Computed values

When intermetallic Sc4RuIr3 (I4/mmm) is calculated with r2SCAN, the lattice parameter along the a axis is 4.529 Å, the c-axis length is 12.83 Å, the density is 10.82 g cm⁻³ and the average nearest-neighbor distance is 2.770 Å.
When Mg3PBr3 (Pm) (constrained to the Mg3PCl3 lattice) is calculated with HSE06, the calculated band gap Eg is 2.93 eV.
We ran r2SCAN on SrZnPdGe2 (strontium zinc palladium germanide) (I-4m2) (constrained to the SrMgPdGe2 lattice) and found that its ab-plane electron-phonon resistivity at 300 K is 28.31 micro-ohm cm, its ρph(300 K) along c is 26.08 micro-ohm cm, its electron-phonon coupling strength λ is 0.510 and its electronic mean free path at T = 300 K is 6.287 nm.
We ran PET-OMAD-S (machine-learned potential) on Cd2Hg3S3Se2 (Imm2) and found that its E_f is -0.35 eV/atom.
When intermetallic Ta3Cu2Al3 (P3m1) is calculated with TM (remark: doubtful: it includes the strain energy of another functional's geometry), the E_f is 0.04 eV/atom.
We ran r2SCAN on BNbO4 (I41/amd) and found that its E_f is -2.85 eV/atom.
When intermetallic BaZn2Ni (R-3m) is calculated with HSE12s+SOC, the V/N is 23.3 A^3/atom.
When BSi2As (I-42d) (+1% (100) biaxial strain) is calculated with r2SCAN, the V/N is 16.5 A^3/atom.
When Cd2In3GaO8 (cadmium indium gallium oxide) (R-3m) is calculated with PET-OMAD-S (machine-learned potential) (remark: without LO-TO splitting), the maximum zone-center phonon frequency (no LO-TO splitting) is 599 cm^-1.
When Ga3AlSbAs3 (Pmm2) is calculated with HSE06 (remark: doubtful: it includes the strain energy of another functional's geometry), the E_f is -0.41 eV/atom.
When TaPt (P4/mmm) is calculated with r2SCAN, the V/N is 16.1 A^3/atom.
When intermetallic ScTiCu (P4/nmm) is calculated with BEEF-vdW, the V/N is 17.6 A^3/atom.
We ran HSE06 on Ba3LaC4 (barium lanthanum carbide) (I4/mmm) (remark: doubtful: a missing or small moment may come from starting with too little spin, or none) and found that its N(E) within ~0.2 eV of EF is 0.762 states/eV per atom.
We ran rev-vdW-DF2 on Sr2Pt2Cd (Immm) and found that its N(E) within ~0.2 eV of EF is 0.438 states/eV per atom.
When SnSTe (P-6m2) is calculated with r²SCAN+rVV10 (remark: without LO-TO splitting), the maximum zone-center phonon frequency (no LO-TO splitting) is 265 cm^-1.
We ran r²SCAN+SOC on intermetallic Mo2Ru3Ag2Rh (Amm2) (constrained to the Mo2Ru3Ir2Rh lattice) and found that its N(E) within ~0.2 eV of EF is 0.664 states/eV per atom.
We ran PBEsol on Mo6AlGe (molybdenum aluminum germanide) (Pm-3) and found that its V/N is 14.8 A^3/atom.
When intermetallic Mg3Zr2 (R-3m) (under biaxial strain of +3% in the (0001) plane, other dimensions fixed) is calculated with HSE06 (remark: without LO-TO splitting), the maximum zone-center phonon frequency (no LO-TO splitting) is 234 cm^-1.
We ran PBEsol+DMFT on K2PdCl3Br (Amm2) and found that its long-time d-shell moment in the paramagnet (maximum over sites) is 0.020 Bohr magnetons and its max. d-shell μ_inst is 0.808 Bohr magnetons.
We ran LDA on Ca2AuN (calcium gold nitride) (R-3m) and found that its calculated direct band gap is 0.543 eV.
When Mg2AlSi (Amm2) is calculated with r²SCAN-L, the N(E) within ~0.2 eV of EF is 0.224 states/eV per atom and the average vF is 8.166 10⁵ m/s.
We ran PET-OMat-S (machine-learned potential) on intermetallic Nb3Sc2Zn (P4/mmm) and found that its V/N is 19.1 A^3/atom.
When Y2AgGa (Amm2) is calculated with PBEsol, the incompressibility is 69 GPa.
We ran r2SCAN on La3In2 (I4/mmm) and found that its V/N is 32.0 A^3/atom.
When Ba2PdAuP2 (barium palladium gold phosphide) (P-6m2) is calculated with r2SCAN, the Voigt–Reuss–Hill shear modulus is 35.58 GPa, the Young's modulus (Voigt–Reuss–Hill average) is 91.04 GPa, the C11 is 131.6 GPa, the C12 is 58.72 GPa, the C13 is 35.27 GPa and the C33 is 106.3 GPa.
We ran r2SCAN on Ni2Ta4S7O5 (Amm2) and found that its net magnetization is 0.06 μ_B/atom.
We ran PBEsol on Cu4Zn2Sn2SeS7 (Pm) and found that its V/N is 19.8 A^3/atom.
We ran HSE06 on Mg6SeTe5 (R3) (+2% (10-10) biaxial strain) and found that its calculated band gap Eg is 2.92 eV.
We ran LDA on AgAl3As2Te2 (P-4m2) and found that its E_f is -0.34 eV/atom.
We ran PBEsol on CuInTe2 (copper indium telluride) (R3m) and found that its V/N is 29.4 A^3/atom. Measurements on CuInTe2 (I-42d) find a volume of 29.33 Å³/atom (diffraction).
When BeAgAuGeO4 (I-4) is calculated with PBEsol+D3 (remark: doubtful: it includes the strain energy of another functional's geometry), the mixing energy relative to BeAg2GeO4 and BeAu2GeO4 in the I-4 structure is -10.27 meV atom⁻¹.
When MgCdSn2P4 (magnesium cadmium tin phosphide) (I-4) is calculated with SCAN, the mh* (harmonic average over directions) is 0.247 m_0.